Fe4CoPtNi4 (space group Pm), +4.5% biaxial strain in the (001) plane, other dimensions held by DFT (PBE) (remark: doubtful) -> E(ε) − E(0) 58.68 meV per atom
InGa3B2P6 (space group P3m1) by PET-OMAD-S (machine-learned potential) (remark: without LO-TO splitting) -> highest optical phonon frequency at Γ 687 cm^-1
body-centered tetragonal tin (space group I4/mmm) by DFT (r2SCAN) -> volume per atom 27 Å³ per atom [measured: volume 29.51 Å³/atom (diffraction)]
GeN4Si2 (space group Pm), +2.4% biaxial strain in the (100) plane by GFN1-xTB (tight binding) -> directionally averaged hole effective mass (harmonic mean) 2.046 m₀, E(ε) − E(0) 12.78 meV per atom, average in-plane stress (σxx + σyy)/2 (tensile > 0) 7.120 GPa
FScSe3Zn2 (space group P-6m2), at 8 GPa by DFT (PBE) -> calculated VBM–CBM gap 1.0 eV
ZrBeSi (space group P63/mmc), -1.5% biaxial strain in the (10-10) plane by hybrid DFT (HSE06) -> calculated VBM–CBM gap 0.0 eV
Sn2Si3CGe4 (space group Imm2) by DFT (PBEsol) -> volume per atom 21 Å³ per atom
indium gold sulfide InAuS3 (space group Cc), +1.5% biaxial strain in the (001) plane, other dimensions held by HSE06@PBE -> calculated VBM–CBM gap 2.0 eV
intermetallic PdNi5 (space group R32), no spin by DFT (PBEsol) (remark: doubtful: the average over energy may be far from the value at the Fermi level itself, and can even change the other way) -> average DOS within approximately ±0.4 eV of the Fermi level 2.249 states/eV per atom
B2 PtAl (space group Pm-3m), +0.75% biaxial strain in the (001) plane by PET-OMAD-S (machine-learned potential) -> volume per atom 14 Å³ per atom
lead niobium tin oxide Pb2NbSnO6 (space group P4/mmm), at 12 GPa by rev-vdW-DF2 -> volume per atom 13 Å³ per atom
intermetallic W6NiZn (space group Pm-3) by DFT (LDA) -> average DOS within approximately ±0.2 eV of the Fermi level 0.738 states/eV per atom
LiMg2 (space group P-3m1) by MEAM (force field) -> Voigt–Reuss–Hill shear modulus 10.81 GPa, Hill-averaged Young's modulus 28.66 GPa, elastic modulus C11 49.35 GPa, elastic modulus C12 23.72 GPa, elastic modulus C13 12.61 GPa, elastic modulus C33 50.35 GPa
InTaCl8 (space group P2) by DFT (PBEsol) (remark: doubtful) -> directionally averaged hole effective mass (harmonic mean) 3.354 m₀
2H-zinc sulfide, +2.25% uniaxial strain along [0001] by PET-OMat-S+D3(BJ) (machine-learned potential) -> volume per atom 20 Å³ per atom [measured: unstrained ZnS (P63mc): volume 19.81 Å³/atom (diffraction)]
ordered In0.5Al0.25Ga0.25N (space group Cm), +1% biaxial strain in the (100) plane, other dimensions held by DFT (PBEsol) -> directionally averaged hole effective mass (harmonic mean) 0.260 m₀, E(ε) − E(0) 2.918 meV per atom, average in-plane stress (σxx + σyy)/2 (tensile > 0) 3.702 GPa
HgCdSeTe (space group P2221) by DFT (PBEsol) -> volume per atom 31 Å³ per atom
titanium monosilicide (space group Cmmm), +1% uniaxial strain along [100] by DFT (PBEsol) -> volume per atom 14 Å³ per atom
AlC2GeHf4 (space group P-6m2) by SevenNet-l3i5 (machine-learned potential) -> frequency of the lowest Γ-point optical mode (negative values denote imaginary frequencies) 45.19 cm^-1
Ta2O5 (space group Pmm2), +1.6% biaxial strain in the (001) plane by DFT (LDA) -> electron band mass 0.54 m₀
titanium dioxide (space group P3_221) by hybrid DFT (HSE06) -> calculated VBM–CBM gap 4.9 eV [measured: TiO2 (anatase, I41/amd): band gap 3.23 eV]
intermetallic NiCuAl2 (space group P4/mmm), +2% biaxial strain in the (001) plane by DFT (PBE) -> average DOS within approximately ±0.2 eV of the Fermi level 0.261 states/eV per atom, E(ε) − E(0) 4.268 meV per atom, average in-plane stress (σxx + σyy)/2 (tensile > 0) 2.581 GPa
Sc2Se3 (space group Pnma), +2% biaxial strain in the (100) plane, other dimensions held by DFT (r2SCAN) -> calculated direct band gap 0.601 eV [measured: unstrained Sc2Se3 (Fddd): band gap 2.13 eV]
hydrophilite (calcium chloride) by DFT (PBEsol) -> Voigt–Reuss–Hill shear modulus 12.41 GPa, Hill-averaged Young's modulus 31.21 GPa, isotropic Poisson ratio (VRH) 0.258, longitudinal wave velocity of the polycrystalline aggregate 4.114 km/s, polycrystalline shear wave velocity 2.350 km/s